Zr₂La₂O₅Se₂ (I4/mmm), at 6 GPa
functional: PBEsol
volume: 17.5 Å³ per atom

Sr2NCl (R-3m)
functional: r2SCAN
computed smallest direct gap: 2.209 eV

AlPO4 (P21)
functional: HISS
volume: 16.1 Å³ per atom
experimental value: AlPO4 (P3121): volume 12.89 Å³/atom (diffraction)

HfTiGe (P4/nmm)
functional: LDA
remark: doubtful: the average over energy may be far from the value at the Fermi level itself, and can even change the other way
density of states within about 0.2 eV of the Fermi level: 0.845 states/eV per atom

Zn6S4SeTe (P3m1)
functional: Stillinger-Weber (force field)
shear modulus (Hill average): 35.31 GPa
Young's modulus (Hill average): 94.74 GPa
elastic constant C11: 167.0 GPa
elastic constant C12: 84.79 GPa
elastic constant C13: 67.17 GPa
elastic constant C33: 133.9 GPa

Ag2CdSnS4 (Pm), +4.5% uniaxial strain along [100], other dimensions held
functional: PBEsol
computed band gap: 0.00 eV

YLa₂Mg (P4mm)
functional: WC
density of states within about 0.2 eV of the Fermi level: 1.335 states/eV per atom
mean Fermi velocity: 2.760 10⁵ m/s

ScHBrI (P6₃mc)
functional: HSE06+D3
density: 4.785 g/cm³
mean distance to the nearest neighbour: 2.492 Å
lattice constant a: 3.693 Å
lattice constant c: 14.85 Å
mean distance from the Sc site to its 3 nearest neighbours: 2.133 Å

AlTi₂C (R3̄m)
functional: PBEsol
energy of formation: -0.72 eV per atom

SnCa₃S₄ (Pmmm), using the Ca₃GeS₄ cell parameters
functional: HISS
computed smallest direct gap: 0.728 eV

SnMg₄S₄Te (R3m)
functional: PET-OMat-S (machine-learned potential)
volume: 20.8 Å³ per atom

ordered Mg₀.₇₅Cd₀.₂₅Te (P4̄3m), -1% uniaxial deformation along [111]
functional: PET-MAD-S 1.6 (machine-learned potential)
mean lattice thermal conductivity at 300 K: 6.939 W/(m K)
lattice thermal conductivity across the c axis at 300 K: 7.013 W/(m K)
lattice thermal conductivity along the c axis at 300 K: 6.791 W/(m K)
mean lattice thermal conductivity at 300 K with a single isotope of each element: 7.133 W/(m K)

CrPb₂SbO₆ (C2/m)
functional: HSE06
volume: 12.4 Å³ per atom

Cu₂O (Fd3̄m)
functional: HSE06
computed band gap: 2.65 eV
experimental value: Cu2O (cuprite, Pn-3m): band gap 2.2 eV

K2Bi2O2SSe (P4mm)
functional: HSE06+D3(BJ)
computed smallest direct gap: 1.838 eV
hole mass (harmonic mean over directions): 0.946 m_e

SrMg₂S₃ (P3̄m1)
functional: PBEsol
remark: without LO-TO splitting
top optical phonon: 354 cm⁻¹